Calculated properties

In$_{3}$PAsSb (P3m1, No. 156) by PET-MAD-S 1.6 (machine-learned potential) → shear modulus (Hill average) 24.15 GPa, Young's modulus (Hill average) 62.93 GPa, elastic constant C11 88.21 GPa, elastic constant C12 36.84 GPa, elastic constant C13 31.72 GPa, elastic constant C33 101.8 GPa
WMoCrN$_{3}$ (R32, No. 155) by SevenNet-l3i5 (machine-learned potential) → shear modulus (Hill average) 132.2 GPa, Young's modulus (Hill average) 347.9 GPa, elastic constant C11 499.2 GPa, elastic constant C12 248.6 GPa, elastic constant C13 165.3 GPa, elastic constant C33 674.0 GPa
GaAlP$_{2}$ (P3m1, No. 156), same cell size and shape as GaAlAs$_{2}$ by PET-MAD-S 1.6 (machine-learned potential) → shear modulus (Hill average) 44.53 GPa, Young's modulus (Hill average) 103.3 GPa, elastic constant C11 115.9 GPa, elastic constant C12 25.33 GPa, elastic constant C13 11.29 GPa, elastic constant C33 127.9 GPa
YSc$_{2}$Ga$_{2}$N$_{5}$ (R3m, No. 160) by PET-OMat-S (machine-learned potential) → shear modulus (Hill average) 62.09 GPa, Young's modulus (Hill average) 167.2 GPa, elastic constant C11 337.6 GPa, elastic constant C12 129.3 GPa, elastic constant C13 83.04 GPa, elastic constant C33 363.9 GPa
Mn2CoPt (P4/mmm) by SevenNet-l3i5 (machine-learned potential) → shear modulus (Hill average) 65.59 GPa, Young's modulus (Hill average) 175.2 GPa, elastic constant C11 242.7 GPa, elastic constant C12 144.5 GPa, elastic constant C13 159.5 GPa, elastic constant C33 194.2 GPa
PtCoNi2Si4 (Pm) by MACE-MPA-0 (machine-learned potential) → shear modulus (Hill average) 79.76 GPa, Young's modulus (Hill average) 207.6 GPa
HfSiC$_{2}$ (R3m, No. 160) by PET-MAD-S 1.6 (machine-learned potential) → shear modulus (Hill average) 62.60 GPa, Young's modulus (Hill average) 165.9 GPa, elastic constant C11 277.7 GPa, elastic constant C12 84.12 GPa, elastic constant C13 92.21 GPa, elastic constant C33 334.8 GPa
Ga4P2AsSb (R3m), on the lattice of In4P2AsSb by GFN1-xTB (tight binding) → shear modulus (Hill average) 11.32 GPa, Young's modulus (Hill average) 29.82 GPa, elastic constant C11 40.95 GPa, elastic constant C12 31.60 GPa, elastic constant C13 8.42 GPa, elastic constant C33 66.19 GPa
KAg$_{2}$TaS$_{4}$ (I$\bar{4}$2m, No. 121) by PBE → shear modulus (Hill average) 6.90 GPa, Young's modulus (Hill average) 19.32 GPa, elastic constant C11 53.37 GPa, elastic constant C12 40.42 GPa, elastic constant C13 30.30 GPa
Ca$_{3}$Ag$_{3}$As$_{2}$P (P3, No. 143) by PET-OMat-S+D3(BJ) (machine-learned potential) → shear modulus (Hill average) 43.74 GPa, Young's modulus (Hill average) 108.7 GPa, highest zone-centre vibration of the computed cell 258.9 cm⁻¹, energy relative to the P-62m order -2.088 meV/atom
wurtzite zinc monosulfide (P6$_{3}$mc, No. 186) by PBE+D3(BJ) → shear modulus (Hill average) 32.28 GPa, Young's modulus (Hill average) 84.84 GPa, elastic constant C11 121.3 GPa, elastic constant C12 58.67 GPa, elastic constant C13 44.49 GPa; vs experiment: shear modulus = 33.3 GPa (single crystal), Young's modulus = 87.3 GPa (single crystal), C11 = 122 GPa (single crystal, ultrasonic), C12 = 66.3 GPa, C13 = 50.9 GPa
W$_{3}$VGeSi$_{7}$ (I4mm, No. 107) by PET-OMAD-S (machine-learned potential) → shear modulus (Hill average) 158.3 GPa, Young's modulus (Hill average) 376.7 GPa, elastic constant C11 428.9 GPa, elastic constant C12 58.62 GPa, elastic constant C13 94.77 GPa, elastic constant C33 471.2 GPa
magnesium germanium nitride (MgGeN$_{2}$) (R3m, No. 160) by PBEsol → shear modulus (Hill average) 70.08 GPa, Young's modulus (Hill average) 180.1 GPa, elastic constant C11 261.1 GPa, elastic constant C12 94.09 GPa, elastic constant C13 59.95 GPa
MnZnTe$_{2}$ (P$\bar{3}$m1, No. 164) by MACE-MPA-0 (machine-learned potential) → shear modulus (Hill average) 10.35 GPa, Young's modulus (Hill average) 28.98 GPa, elastic constant C11 65.57 GPa, elastic constant C12 41.37 GPa, elastic constant C13 37.25 GPa, elastic constant C33 71.93 GPa
MnCo2Pd5 (Pm) by MACE-MPA-0 (machine-learned potential) → shear modulus (Hill average) 57.57 GPa, Young's modulus (Hill average) 153.5 GPa
Fe$_{5}$W$_{3}$ (Im$\bar{3}$m, No. 229) by PET-OMat-S (machine-learned potential) → shear modulus (Hill average) 56.61 GPa, Young's modulus (Hill average) 156.0 GPa, elastic constant C11 241.1 GPa, elastic constant C12 199.1 GPa, elastic constant C44 107.0 GPa
Pb$_{2}$GeSiO$_{8}$ (I$\bar{4}$, No. 82) by SevenNet-l3i5 (machine-learned potential) → shear modulus (Hill average) 26.58 GPa, Young's modulus (Hill average) 73.65 GPa, elastic constant C11 214.1 GPa, elastic constant C12 138.3 GPa, elastic constant C13 77.06 GPa, elastic constant C33 93.41 GPa
YAlN$_{2}$ (P4/mmm, No. 123), at a pressure of 3 GPa by PBE → shear modulus (Hill average) 137.1 GPa, Young's modulus (Hill average) 330.1 GPa, elastic constant C11 372.9 GPa, elastic constant C12 75.39 GPa, elastic constant C13 103.9 GPa
cinnabar-type cadmium(II) telluride by MACE-MPA-0+D3(BJ) (machine-learned potential) → shear modulus (Hill average) 17.65 GPa, Young's modulus (Hill average) 47.20 GPa, elastic constant C11 64.45 GPa, elastic constant C12 30.60 GPa, elastic constant C13 41.88 GPa, elastic constant C33 89.81 GPa; vs experiment: CdTe (F-43m): shear modulus = 14 GPa (polycrystal, 298 K), Young's modulus = 38.4 GPa
S (P3121) by r²SCAN → shear modulus (Hill average) 6.81 GPa, Young's modulus (Hill average) 17.36 GPa, elastic constant C11 9.16 GPa, elastic constant C12 3.60 GPa, elastic constant C13 6.63 GPa; vs experiment: S (Fddd): Young's modulus = 19.5 GPa; S (orthorhombic, Fddd): shear modulus = 5.3 GPa (single crystal, 298 K, isotropic average)
AgInSnO$_{4}$ (Pmc2$_{1}$, No. 26) by MACE-MPA-0 (machine-learned potential) → shear modulus (Hill average) 19.38 GPa, Young's modulus (Hill average) 54.53 GPa, Poisson's ratio (Hill average) 0.407, longitudinal speed of sound in a polycrystal 4.180 km/s, transverse speed of sound in a polycrystal 1.655 km/s, elastic Debye temperature 233.9 K
CSi$_{7}$ (I$\bar{4}$2m, No. 121) by PET-MAD-S 1.6 (machine-learned potential) → shear modulus (Hill average) 72.19 GPa, Young's modulus (Hill average) 176.9 GPa, elastic constant C11 178.3 GPa, elastic constant C12 70.16 GPa, elastic constant C13 72.69 GPa, elastic constant C33 178.0 GPa
TaMo$_{7}$ (C2/m, No. 12) by EAM (force field) → shear modulus (Hill average) 117.2 GPa, Young's modulus (Hill average) 305.3 GPa, Poisson's ratio (Hill average) 0.303, longitudinal speed of sound in a polycrystal 6.094 km/s, transverse speed of sound in a polycrystal 3.240 km/s, elastic Debye temperature 429.0 K
LaY$_{4}$As$_{5}$ (R$\bar{3}$m, No. 166) by SevenNet-0 (machine-learned potential) → shear modulus (Hill average) 33.08 GPa, Young's modulus (Hill average) 85.93 GPa, elastic constant C11 112.3 GPa, elastic constant C12 45.71 GPa, elastic constant C13 54.97 GPa, elastic constant C33 105.4 GPa
PbCdSeTe (R3m, No. 160) by PET-MAD-S 1.6 (machine-learned potential) → shear modulus (Hill average) 17.74 GPa, Young's modulus (Hill average) 47.34 GPa, elastic constant C11 72.12 GPa, elastic constant C12 38.98 GPa, elastic constant C13 34.46 GPa, elastic constant C33 69.73 GPa
La2CoIn8 (P4/mmm) by PET-OMat-S (machine-learned potential) → shear modulus (Hill average) 30.66 GPa, Young's modulus (Hill average) 77.86 GPa, elastic constant C11 97.38 GPa, elastic constant C12 32.74 GPa, elastic constant C13 37.98 GPa, elastic constant C33 95.06 GPa
zinc tin diarsenide (ZnSnAs$_{2}$) (P$\bar{4}$m2, No. 115) by SevenNet-l3i5 (machine-learned potential) → shear modulus (Hill average) 19.20 GPa, Young's modulus (Hill average) 51.13 GPa, energy relative to the I-42d structure 3.93 meV/atom, Poisson's ratio (Hill average) 0.332, longitudinal speed of sound in a polycrystal 3.814 km/s, transverse speed of sound in a polycrystal 1.914 km/s; vs experiment: ZnSnAs2 (I-42d): Young's modulus = 97.7 GPa, transverse speed of sound = 2.49 km/s
Pb$_{3}$Sn (P$\bar{4}$m2, No. 115) by PET-MAD-S 1.6 (machine-learned potential) → shear modulus (Hill average) 12.45 GPa, Young's modulus (Hill average) 33.29 GPa, elastic constant C11 55.04 GPa, elastic constant C12 19.53 GPa, elastic constant C13 28.48 GPa, elastic constant C33 43.71 GPa
AgInSn (Cm) by PET-OMat-S (machine-learned potential) → shear modulus (Hill average) 10.55 GPa, Young's modulus (Hill average) 29.39 GPa, Poisson's ratio (Hill average) 0.392, longitudinal speed of sound in a polycrystal 2.838 km/s, transverse speed of sound in a polycrystal 1.195 km/s, elastic Debye temperature 136.6 K
HfMo$_{2}$N$_{3}$ (Cm, No. 8) by PET-MAD-S 1.6 (machine-learned potential) → shear modulus (Hill average) 151.0 GPa, Young's modulus (Hill average) 381.4 GPa, energy relative to the C2/m order with 33% unlike pairs -19.10 meV/atom, Poisson's ratio (Hill average) 0.263, longitudinal speed of sound in a polycrystal 6.643 km/s, transverse speed of sound in a polycrystal 3.766 km/s
AgTaW2 (Cmm2) by PET-OMat-S (machine-learned potential) → shear modulus (Hill average) 33.42 GPa, Young's modulus (Hill average) 94.72 GPa, Poisson's ratio (Hill average) 0.417, longitudinal speed of sound in a polycrystal 3.828 km/s, transverse speed of sound in a polycrystal 1.442 km/s, elastic Debye temperature 189.6 K
InAlAsP (Pmm2, No. 25), same cell size and shape as InGaAsP by PET-OMat-S (machine-learned potential) → shear modulus (Hill average) 34.27 GPa, Young's modulus (Hill average) 86.43 GPa